Simulation summary

crystal & space group & case & method & remark & result & measured \\
\hline
Fe5Ag5C2 & F-43m & - & DFT (PBE) & - & maximum atom-resolved spin moment 2.630 Bohr magnetons & - \\
MnS & P63/mmc & on the lattice of MnSe & SCAN & doubtful: it relaxed to a cell whose proportions differ from the given one's by over 8% & maximum atom-resolved spin moment 4.535 Bohr magnetons & unstrained MnS (α, Fm-3m): ordered moment 5 μB (for Mn, 4.2 K) \\
strontium lead neodymium oxide (SrPbNd4O8) & Amm2, orthorhombic & - & DFT (PBE) & doubtful: the run may have ended in a false, metastable or unconverged electronic or spin state & maximum atom-resolved spin moment 2.873 Bohr magnetons & - \\
Ag6CoO4 & P63mc & - & r2SCAN meta-GGA & - & maximum atom-resolved spin moment 2.620 Bohr magnetons & - \\
bismuth titanium iron oxide (Bi2TiFeO6) & Amm2, orthorhombic & -4.5% biaxial strain parallel to (001), zero out-of-plane strain & DFT (PBE) & - & maximum atom-resolved spin moment 3.369 Bohr magnetons; strain energy 46.33 meV atom⁻¹; average in-plane stress (tensile positive) -10.96 GPa & - \\
lutetium vanadium silver oxide (LuV4Ag3O12) & C2/m, monoclinic & - & r2SCAN meta-GGA & - & maximum atom-resolved spin moment 0.820 Bohr magnetons & - \\
lithium palladium vanadium fluoride (LiPdVF6) & P-31c, trigonal & - & PBE+U & - & maximum atom-resolved spin moment 1.800 Bohr magnetons & - \\
yttrium manganese phosphide (Y2MnP3) & P63/mmc, hexagonal & - & DFT (PBE) & - & maximum atom-resolved spin moment 0.000 Bohr magnetons & - \\
K3MnB2O6 & Pnnm & - & PBE+U & - & maximum atom-resolved spin moment 3.820 Bohr magnetons & - \\
BaCoSO & Cmcm & - & PBEsol+U & - & maximum atom-resolved spin moment 2.616 Bohr magnetons & ordered moment 2.75 μB (orthorhombic, BaZnSO type, for Co, neutron powder diffraction) \\
sodium barium vanadium oxide (Na3Ba2VO6) & Fddd, orthorhombic & - & PBE+U & - & maximum atom-resolved spin moment 0.000 Bohr magnetons & - \\
barium manganese oxide (Ba5Mn3O10) & I4/mmm, tetragonal & - & PBE+U & - & maximum atom-resolved spin moment 4.140 Bohr magnetons & - \\
AgCrP2Se6 & - & two-dimensional crystal, uniaxial strain εyy = +3.6%, y in-plane and ⊥ shortest lattice vector & WC & - & maximum atom-resolved spin moment 2.748 Bohr magnetons & - \\
strontium nickel thallium oxide (Sr2NiTl2O6) & I4/mmm, tetragonal & - & PBE+U & - & maximum atom-resolved spin moment 1.620 Bohr magnetons & - \\
sodium iron oxide (Na4Fe3O6) & C2/m, monoclinic & - & r2SCAN meta-GGA & - & maximum atom-resolved spin moment 3.520 Bohr magnetons & - \\
cesium lithium cobalt fluoride (CsLiCoF4) & P4/mmm, tetragonal & external pressure of 1.5 GPa & HSE03 & - & maximum atom-resolved spin moment 2.583 Bohr magnetons & - \\
inverse trirutile Cr2TeO6 & - & - & r2SCAN meta-GGA & not the ground state & maximum atom-resolved spin moment 2.710 Bohr magnetons & ordered moment 2.45 μB (powder, for Cr, 4.2 K, neutron diffraction) \\
MnFeAs & P-62m & +1.5% biaxial strain in the (10-10) plane & DFT (PBE) & - & maximum atom-resolved spin moment 3.112 Bohr magnetons; strain energy 4.467 meV atom⁻¹; average in-plane stress (tensile positive) 3.507 GPa & unstrained MnFeAs (P4/nmm): ordered moment 3.6 μB (for Mn, neutron diffraction) \\
barium palladium manganese oxide (Ba3PdMnO6) & R-3c, rhombohedral & - & r2SCAN meta-GGA & - & maximum atom-resolved spin moment 4.490 Bohr magnetons & - \\
Sc3Fe2Si3 & Cmcm & - & DFT (PBE) & - & maximum atom-resolved spin moment 0.000 Bohr magnetons & - \\
barium manganese antimonide (BaMnSb2) & I4/mmm, tetragonal & under biaxial strain of +2.4% in the (100) plane & DFT (PBEsol) & - & maximum atom-resolved spin moment 3.661 Bohr magnetons; strain energy 7.665 meV atom⁻¹; average in-plane stress (tensile positive) 1.815 GPa & BaMnSb2 (I4/mmm): ordered moment 3.95 μB (for Mn, at 4 K, by neutron diffraction, on a single crystal) \\
CaVBO4 & Ccc2 & - & PBE+U & - & maximum atom-resolved spin moment 1.910 Bohr magnetons & - \\
SbFeSe3 & R3c, rhombohedral & - & LDA+U & - & maximum atom-resolved spin moment 3.582 Bohr magnetons & - \\
CsRb2VF7 & P4/mbm & - & r2SCAN meta-GGA & - & maximum atom-resolved spin moment 0.960 Bohr magnetons & - \\
cesium cobalt bromide (Cs3CoBr5) & I4/mcm, tetragonal & ↑↓↑↓ spin stacking of (101) planes & PBEsol+U & - & maximum atom-resolved spin moment 2.582 Bohr magnetons & - \\
SrMn2V2O8 & R-3 & - & r2SCAN meta-GGA & - & maximum atom-resolved spin moment 4.450 Bohr magnetons & - \\
mercury nickel niobium oxide (Hg2NiNb2O8) & C2/c, monoclinic & - & PBE+U & - & maximum atom-resolved spin moment 1.800 Bohr magnetons & - \\
MgFe20Al2B6 & Fm-3m & - & DFT (PBE) & - & maximum atom-resolved spin moment 2.160 Bohr magnetons & - \\
magnesium titanium nickel carbide (Mg2Ti3NiC) & Fd-3m, cubic & - & DFT (PBE) & - & maximum atom-resolved spin moment 0.000 Bohr magnetons & - \\
La4Al3FeO12 & Im-3m & +2.4% biaxial strain in the (001) plane, other dimensions held & DFT-LDA & - & maximum atom-resolved spin moment 4.084 Bohr magnetons & - \\
AgCrSnO4 & Imma & - & PBE+U & - & maximum atom-resolved spin moment 3.000 Bohr magnetons & - \\
CoZn5O6 & Cm & - & HSE06 hybrid DFT & not the ground state & maximum atom-resolved spin moment 2.514 Bohr magnetons & - \\